## CdCl2-type Cl2Co (R-3m), +1.6% uniaxial strain along [11-20], other dimensions held
vdW-DF-C09 results
maximum atom-resolved spin moment: 2.468 μB
energy relative to the unstrained structure: 0.705 meV/atom
uniaxial stress (tension positive): 0.727 GPa
lab value: unstrained Cl2Co (rhombohedral, R-3m): ordered moment = 3.1 μB (for Co, neutron diffraction)

## HAlO2, sheet
HSEsol results
remark: doubtful: the run may have ended in a false, metastable or unconverged electronic or spin state
ionisation energy: 7.0 eV

## marcasite CrSb2
TPSS results
remark: not the ground state
density of states within about 0.2 eV of the Fermi energy: 0.514 states/eV per atom
spin polarization ratio near the Fermi energy: -90.27 %
maximum atom-resolved spin moment: 2.067 μB
lab value: ordered moment = 1.9 μB (orthorhombic marcasite, for Cr, neutron diffraction)

## orthorhombic Au2PPbSb (Amm2), +2.4% uniaxial strain along [010]
PBEsol results
volume per atom: 26 Å^3/atom

## TiSiO4 (I41md), at 6 GPa
r2SCAN results
volume per atom: 9 Å^3/atom

## trigonal TaTi2W3 (P3m1), +1.6% biaxial strain in the (0001) plane
TPSS results
calculated bandgap energy: 0.0 eV

## InBPSb (R3m), at 1.5 GPa
PBEsol results
volume per atom: 21 Å^3/atom

## Cs2MnS2 (Ibam), +1% uniaxial strain along [001]
PBE results
longest S–neighbour distance in the first coordination sphere: 2.458 Å
average strain perpendicular to the loading direction: -0.306 %

## orthorhombic ordered Sc0.4In0.2Al0.4N (Immm)
PBEsol results
calculated bandgap energy: 1.3 eV

## cubic AlBa2O6Ta (Fm-3m)
SCAN results
conduction-band effective mass: 0.88 m_0

## ordered Sn0.5Si0.5SSe, 2D form, on the lattice of SnGeS2Se2
HSE06 results
calculated bandgap energy: 1.0 eV

## cubic Ba2O6RuSn (Fm-3m), at 6 GPa
PBEsol results
net magnetization: 0.2 μB per atom